WPtPd intermetallic [Imm2] / DFT-r2SCAN / D_calc: 17.85 g/cm^3 / average nearest-neighbor distance: 2.726 angstrom / unit-cell parameter a: 2.773 angstrom / unit-cell parameter b: 3.945 angstrom / unit-cell edge length c: 8.257 angstrom / average distance d_avg from W to the 12 nearest atoms: 2.768 angstrom
Sr2SiGeO6 [Pmma], 2 + 2 superlattice / DFT-r2SCAN / D_calc: 5.923 g/cm^3 / average nearest-neighbor distance: 1.998 angstrom / unit-cell parameter a: 5.273 angstrom / unit-cell parameter b: 3.746 angstrom / unit-cell edge length c: 10.56 angstrom / average distance d_avg from Si to the 6 nearest atoms: 1.839 angstrom
ReWTe4 (rhenium tungsten telluride) [P-3m1], superlattice period 2 + 2 / r2SCAN+rVV10 / D_calc: 9.379 g/cm^3 / average nearest-neighbor distance: 2.713 angstrom / unit-cell parameter a: 3.594 angstrom / unit-cell edge length c: 27.87 angstrom / average distance d_avg from W to the 6 nearest atoms: 2.735 angstrom / average distance d_avg from Re to the 6 nearest atoms: 2.691 angstrom
YbPtPb2 [P4/mmm] / DFT-r2SCAN (remark: doubtful: two programs disagree under PBEsol) / D_calc: 13.99 g/cm^3 / unit-cell parameter a: 4.525 angstrom / unit-cell edge length c: 4.536 angstrom
TaNi2Al [Fm-3m] / DFT-r2SCAN / D_calc: 10.34 g/cm^3 / average nearest-neighbor distance: 2.570 angstrom / unit-cell parameter a: 5.935 angstrom / average distance d_avg from Ni to the 8 nearest atoms: 2.570 angstrom; vs experiment: a = 5.96 Å
MgCdTe2 [Pmmm], 3 + 3 superlattice / DFT-r2SCAN / D_calc: 5.960 g/cm^3 / average nearest-neighbor distance: 2.988 angstrom / unit-cell parameter a: 4.261 angstrom / unit-cell parameter b: 6.010 angstrom / unit-cell edge length c: 12.79 angstrom / average distance d_avg from Cd to the 6 nearest atoms: 3.033 angstrom
cesium tetrachloroaurate (CsAuCl4) [C2/c] / DFT-HSE06 / D_calc: 3.742 g/cm^3 / average nearest-neighbor distance: 2.516 angstrom / unit-cell parameter a: 12.98 angstrom / unit-cell parameter b: 6.292 angstrom / unit-cell edge length c: 10.51 angstrom / lattice angle β of the conventional cell: 102.7 deg; vs experiment: density 4.118 g/cm³ (monoclinic), a = 12.923, b = 6.171 Å (single crystal, single-crystal structure determination, on the paper's own axes)
Ce2CuAgO2S2 [P-4m2], superlattice period 1 + 1 / DFT-PBEsol / D_calc: 7.005 g/cm^3 / average nearest-neighbor distance: 2.422 angstrom / unit-cell parameter a: 3.879 angstrom / unit-cell edge length c: 8.631 angstrom / average distance d_avg from Cu to the 4 nearest atoms: 2.532 angstrom / average distance d_avg from Ag to the 4 nearest atoms: 2.532 angstrom
TaFe2Ni2Zn [Imm2], 1 + 1 superlattice / DFT-PBEsol / D_calc: 10.96 g/cm^3 / average nearest-neighbor distance: 2.436 angstrom / unit-cell parameter a: 4.610 angstrom / unit-cell parameter b: 4.678 angstrom / unit-cell edge length c: 6.681 angstrom / average distance d_avg from Fe to the 6 nearest atoms: 2.330 angstrom
MnCoPtGa intermetallic [F-43m] / DFT-PBEsol / D_calc: 12.10 g/cm^3 / average nearest-neighbor distance: 2.565 angstrom / unit-cell parameter a: 5.924 angstrom / average distance d_avg from Ga to the 8 nearest atoms: 2.565 angstrom
PdPtSe4 (palladium platinum selenide) [P21/c], superlattice period 1 + 1 / DFT-PBEsol / D_calc: 8.868 g/cm^3 / average nearest-neighbor distance: 2.536 angstrom / unit-cell parameter a: 6.145 angstrom / unit-cell parameter b: 6.135 angstrom / unit-cell edge length c: 6.134 angstrom / lattice angle β of the conventional cell: 90.61 deg
SrAuSnPb [C2/m], 2 + 2 superlattice / DFT-r2SCAN / D_calc: 8.686 g/cm^3 / average nearest-neighbor distance: 2.960 angstrom / unit-cell parameter a: 20.55 angstrom / unit-cell parameter b: 4.781 angstrom / unit-cell edge length c: 9.501 angstrom / lattice angle β of the conventional cell: 90.38 deg
In2As2TeSSe4 [P3m1], 2 + 2 superlattice / r2SCAN+rVV10 / D_calc: 5.702 g/cm^3 / average nearest-neighbor distance: 2.686 angstrom / unit-cell parameter a: 3.906 angstrom / unit-cell edge length c: 37.69 angstrom / average distance d_avg from S to the 6 nearest atoms: 2.797 angstrom / average distance d_avg from Te to the 6 nearest atoms: 3.006 angstrom
TaPtSe4 (tantalum platinum selenide) [P-3m1], superlattice period 2 + 2 / r2SCAN+D3(BJ) / D_calc: 8.618 g/cm^3 / average nearest-neighbor distance: 2.552 angstrom / unit-cell parameter a: 3.605 angstrom / unit-cell edge length c: 23.69 angstrom / average distance d_avg from Pt to the 6 nearest atoms: 2.490 angstrom / average distance d_avg from Ta to the 6 nearest atoms: 2.614 angstrom
BaAg2SbAs [P4/mmm], 2 + 2 superlattice / DFT-r2SCAN / D_calc: 7.102 g/cm^3 / average nearest-neighbor distance: 2.889 angstrom / unit-cell parameter a: 4.651 angstrom / unit-cell edge length c: 11.88 angstrom / average distance d_avg from Sb to the 5 nearest atoms: 2.894 angstrom / average distance d_avg from As to the 5 nearest atoms: 2.715 angstrom
In3Ga3As2Sb4 [C222], superlattice period 1 + 1 / DFT-r2SCAN / D_calc: 6.884 g/cm^3 / average nearest-neighbor distance: 2.772 angstrom / unit-cell parameter a: 3.146 angstrom / unit-cell parameter b: 23.25 angstrom / unit-cell edge length c: 7.851 angstrom / average distance d_avg from Ga to the 6 nearest atoms: 2.887 angstrom
Nb2CrIr [P4/mmm] / DFT-r2SCAN / D_calc: 11.61 g/cm^3 / average nearest-neighbor distance: 2.683 angstrom / unit-cell parameter a: 3.120 angstrom / unit-cell edge length c: 6.317 angstrom / average distance d_avg from Ir to the 14 nearest atoms: 2.930 angstrom
ordered AlAs0.5P0.5 [P-6m2], superlattice period 3 + 3 / DFT-r2SCAN / D_calc: 3.902 g/cm^3 / average nearest-neighbor distance: 2.559 angstrom / unit-cell parameter a: 3.660 angstrom / unit-cell edge length c: 17.59 angstrom / average distance d_avg from P to the 6 nearest atoms: 2.545 angstrom / average distance d_avg from As to the 6 nearest atoms: 2.599 angstrom
BaSrFeRuO6 [R-3m], superlattice period 2 + 2 / DFT-HSE06 / D_calc: 6.388 g/cm^3 / average nearest-neighbor distance: 2.117 angstrom / unit-cell parameter a: 5.604 angstrom / unit-cell edge length c: 27.40 angstrom / average distance d_avg from Sr to the 12 nearest atoms: 2.781 angstrom / average distance d_avg from Ba to the 12 nearest atoms: 2.820 angstrom
TaW3 intermetallic [Fm-3m] / DFT-r2SCAN / D_calc: 18.65 g/cm^3 / average nearest-neighbor distance: 2.767 angstrom / unit-cell parameter a: 6.390 angstrom / average distance d_avg from W to the 8 nearest atoms: 2.767 angstrom
Ba2Ca2Mg3Cd intermetallic [Cmm2], superlattice period 2 + 2 / DFT-r2SCAN / D_calc: 3.193 g/cm^3 / average nearest-neighbor distance: 3.437 angstrom / unit-cell parameter a: 8.252 angstrom / unit-cell parameter b: 11.54 angstrom / unit-cell edge length c: 11.80 angstrom / average distance d_avg from Ba to the 8 nearest atoms: 3.700 angstrom
Sr2LiCuP2 (strontium lithium copper phosphide) [Pmm2], superlattice period 1 + 1 / DFT-r2SCAN / D_calc: 3.949 g/cm^3 / average nearest-neighbor distance: 2.653 angstrom / unit-cell parameter a: 4.170 angstrom / unit-cell parameter b: 4.284 angstrom / unit-cell edge length c: 7.244 angstrom / average distance d_avg from Cu to the 3 nearest atoms: 2.384 angstrom
CoPdNi6Ge4 (cobalt palladium nickel germanide) [P4mm], superlattice period 2 + 2 / DFT-r2SCAN / D_calc: 9.017 g/cm^3 / average nearest-neighbor distance: 2.334 angstrom / unit-cell parameter a: 3.500 angstrom / unit-cell edge length c: 24.30 angstrom / average distance d_avg from Co to the 9 nearest atoms: 2.576 angstrom / average distance d_avg from Pd to the 9 nearest atoms: 2.687 angstrom
Pd3Cu2Sb [Cmmm] / DFT-r2SCAN / D_calc: 10.61 g/cm^3 / average nearest-neighbor distance: 2.660 angstrom / unit-cell parameter a: 4.019 angstrom / unit-cell parameter b: 11.76 angstrom / unit-cell edge length c: 3.763 angstrom / average distance d_avg from Cu to the 12 nearest atoms: 2.745 angstrom
TaWCo8Cu2 intermetallic [P-4m2], superlattice period 2 + 2 / DFT-r2SCAN / D_calc: 11.21 g/cm^3 / average nearest-neighbor distance: 2.446 angstrom / unit-cell parameter a: 4.655 angstrom / unit-cell edge length c: 13.17 angstrom / average distance d_avg from Ta to the 16 nearest atoms: 2.770 angstrom / average distance d_avg from W to the 16 nearest atoms: 2.750 angstrom
FeNiZn4Ag2 [P4/mmm] / DFT-PBEsol / D_calc: 9.103 g/cm^3 / average nearest-neighbor distance: 2.644 angstrom / unit-cell parameter a: 5.450 angstrom / unit-cell edge length c: 3.634 angstrom / average distance d_avg from Ag to the 12 nearest atoms: 2.674 angstrom
TaAgCu2 intermetallic [I4/mmm] / DFT-r2SCAN / D_calc: 12.10 g/cm^3 / average nearest-neighbor distance: 2.647 angstrom / unit-cell parameter a: 4.323 angstrom / unit-cell edge length c: 6.109 angstrom / average distance d_avg from Ag to the 12 nearest atoms: 2.783 angstrom
TaWS4 (tantalum tungsten sulfide) [R3m], superlattice period 2 + 2 / r2SCAN+D3(BJ) / D_calc: 7.346 g/cm^3 / average nearest-neighbor distance: 2.434 angstrom / unit-cell parameter a: 3.245 angstrom / unit-cell edge length c: 73.32 angstrom / average distance d_avg from W to the 6 nearest atoms: 2.421 angstrom / average distance d_avg from Ta to the 6 nearest atoms: 2.448 angstrom
PtAuAl intermetallic [Cmme], superlattice period 2 + 2 / DFT-r2SCAN / D_calc: 14.94 g/cm^3 / average nearest-neighbor distance: 2.574 angstrom / unit-cell parameter a: 4.240 angstrom / unit-cell parameter b: 10.32 angstrom / unit-cell edge length c: 8.514 angstrom / average distance d_avg from Au to the 14 nearest atoms: 2.951 angstrom
TaCo2 intermetallic [Cmmm] / DFT-r2SCAN / D_calc: 13.30 g/cm^3 / average nearest-neighbor distance: 2.517 angstrom / unit-cell parameter a: 3.659 angstrom / unit-cell parameter b: 11.41 angstrom / unit-cell edge length c: 3.574 angstrom / average distance d_avg from Co to the 12 nearest atoms: 2.591 angstrom; vs experiment: TaCo2 (α, MgZn2 type, P63/mmc): density 12.73 g/cm³ (X-ray density, X-ray diffraction)
PdCuSe4 (palladium copper selenide) [P2/m] / DFT-r2SCAN / D_calc: 6.223 g/cm^3 / average nearest-neighbor distance: 2.399 angstrom / unit-cell parameter a: 5.011 angstrom / unit-cell parameter b: 3.667 angstrom / unit-cell edge length c: 7.056 angstrom / lattice angle β of the conventional cell: 90.82 deg
ordered Ba0.5Sr0.5Pb2 [P2/m], superlattice period 1 + 1 / DFT-r2SCAN / D_calc: 7.980 g/cm^3 / average nearest-neighbor distance: 3.197 angstrom / unit-cell parameter a: 5.376 angstrom / unit-cell parameter b: 4.895 angstrom / unit-cell edge length c: 8.334 angstrom / lattice angle β of the conventional cell: 90.92 deg